Computed values

Task: estimate the PBE result for monoclinic Pt₂Ni₃ (001) (C2/m) (12.6 Å film).
Answer: mean distance to the nearest neighbour 2.534 Å, distance between the film's outermost nuclei 11.40 Å and shortest distance between two atoms 2.485 Å

Q: What does PBE+D3(BJ) give for a 2D form of tetragonal BaSnF₄ (2 layers)?
A: The electron affinity is 2.1 eV.

Task: estimate the PBEsol result for tetragonal TiNbRu₂ (P4/mmm).
Answer: volume 15 Å³ per atom

Q: What does HSE06 give for R8 Si (112̄0) (R3̄) (16.4 Å film, hydrogen-capped)?
A: The calculated band gap is 0.8 eV.
Measurements on bulk Si (diamond structure, Fd-3m) find a band gap of 1.12 eV.

Q: What does PBEsol give for cadmium at the magnesium position in S-phase MgCuAl₂ (1 in 12)?
A: The substitution energy is 0.6 eV.

Q: What does PET-MAD-S 1.6 (machine-learned potential) give for α-Zr?
A: The volume is 24 Å³ per atom.
Experiment gives Zr (P63/mmc) a volume of 23.28 Å³/atom (diffraction).

Q: What does PBE give for monoclinic YScAlN₃ (C2/m)?
A: The hole mass (harmonic mean over directions) is 0.425 m_e.

Task: estimate the PBE result for the (101̄1) surface plane of gray antimony (Sb) (7.2 Å film).
Answer: density of states within about 0.2 eV of the Fermi level 0.157 states/eV per atom

Q: What does revPBE give for hexagonal La₂Al₂I (112̄0) (P6₃/mmc) (8.7 Å film) (remark: doubtful: it includes the strain energy of another functional's geometry)?
A: The surface energy is 0.8 J/m².

Q: What does PET-OMat-S (machine-learned potential) give for rhombohedral TiMoNH (112̄0) (R3m) (8.9 Å film)?
A: The surface energy is 2.1 J/m².

Task: estimate the r2SCAN result for a neutral arsenic-on-phosphorus antisite (site 2 of 5) in trigonal Ga₆P₅As (P3m1) (36-atom cell, from the pure elements) (remark: doubtful: it includes the strain energy of another functional's geometry).
Answer: formation energy 0.2 eV

Task: estimate the LDA result for a 2D form of monoclinic ordered In₀.₇₅Ga₀.₂₅Se (Pm) (2 layers) (remark: doubtful).
Answer: electron affinity 5.1 eV

Q: What does PBEsol give for hexagonal TaPbS₂ (P6₃/mmc) (remark: doubtful)?
A: The density of states within about 0.4 eV of the Fermi level is 0.310 states/eV per atom.

Task: estimate the PBEsol result for rubidium at the potassium position (6-fold site) in monoclinic K₃GaO₃ (C2/m) (1 in 12).
Answer: substitution energy 0.2 eV

Q: What does vdW-DF-cx give for B2 NiMn (110) (Pm3̄m) (10.3 Å film)?
A: The work function is 4.4 eV.

Task: estimate the LDA result for α-MoSi₂ (001) (15.6 Å film).
Answer: mean distance to the nearest neighbour 2.541 Å, distance between the film's outermost nuclei 14.05 Å and shortest distance between two atoms 2.483 Å

Task: estimate the PET-OMat-S (machine-learned potential) result for rhombohedral ordered SnS₁.₂₅Se₀.₇₅ (R3m).
Answer: bulk modulus 36 GPa

Q: What does PBEsol give for a neutral vacancy on the indium sublattice in tetragonal ordered CuIn₀.₅Ga₀.₅S₂ (I4̄) (32-atom cell)?
A: The calculated widest gap near the Fermi level is 0.707 eV and the calculated gap between filled and empty levels is 0.000 eV.

Task: estimate the PBEsol result for orthorhombic Hf₂NbN₃ (001) (Immm) (19.0 Å film).
Answer: mean distance to the nearest neighbour 2.191 Å, distance between the film's outermost nuclei 17.30 Å and shortest distance between two atoms 2.127 Å

Task: estimate the PET-OMat-S (machine-learned potential) result for a neutral vacancy on the titanium sublattice (site 2 of 2) in orthorhombic ordered Hf₀.₂₅Ti₀.₇₅O₂ (Immm) (36-atom cell, from the pure elements) (remark: doubtful: the cell, or its vacuum, may be too small for this result).
Answer: formation energy 13.4 eV

Q: What does PBEsol give for hexagonal TiO (112̄0) (P6̄m2) (4.2 Å film)?
A: The density of states within about 0.2 eV of the Fermi level is 1.163 states/eV per atom.

Q: What does PBE give for MoP (P-6m2)?
A: The density of states within about 0.2 eV of the Fermi level is 0.405 states/eV per atom and the mean Fermi velocity is 6.025 10⁵ m/s.

Task: estimate the r2SCAN+D3(BJ) result for a sheet of 2H-WSSe (P63mc) (2 layers).
Answer: mean distance to the nearest neighbour 2.451 Å, height between the outermost atoms 9.627 Å and mean spacing of the layers 6.398 Å

Task: estimate the PBE result for trigonal CaAl₂PbSi (112̄0) (P3m1) (6.5 Å film).
Answer: electron affinity 3.9 eV

Q: What does PBEsol give for the (110) surface of Ti2ZrCN2 (I4mm) (6.6 Å film)?
A: The density of states within about 0.2 eV of the Fermi level is 0.287 states/eV per atom.

Q: What does PBE+D3 give for the (110) surface of GeSiO4 (C2221) (15.2 Å film) (remark: doubtful: it includes the strain energy of another functional's geometry)?
A: The surface energy is 1.0 J/m².

Q: What does PBEsol give for PdIr3Co12 (P-6m2)?
A: The formation energy is 0.1 eV per atom.

Q: What does PBEsol+SOC give for orthorhombic ordered TiGa₀.₅Al₀.₅ (110) (Pmmm) (9.2 Å film)?
A: The work function is 4.4 eV.

Q: What does MACE-MPA-0+D3(BJ) (machine-learned potential) give for orthorhombic AlNbO₄ (Pnc2)?
A: The volume is 10 Å³ per atom.

Task: estimate the LAK result for a neutral C vacancy (site 5 of 5) in W4MoC5 (Cm) (30-atom cell).
Answer: density of states within about 0.4 eV of the Fermi level 0.214 states/eV per atom

Q: What does PBEsol give for a neutral scandium-on-magnesium antisite in cubic MgSc₂S₄ (Fd3̄m) (28-atom cell)?
A: The calculated widest gap near the Fermi level is 1.651 eV and the calculated gap between filled and empty levels is 0.000 eV.
In experiments on undoped MgSc2S4 (Fd-3m), the band gap is 3.0 eV (powder, 300 K, optical).

Q: What does PW91 give for orthorhombic ordered Sn₀.₅Si₀.₅O₂ (110) (C222₁) (15.3 Å film)?
A: The calculated smallest direct gap is 2.773 eV.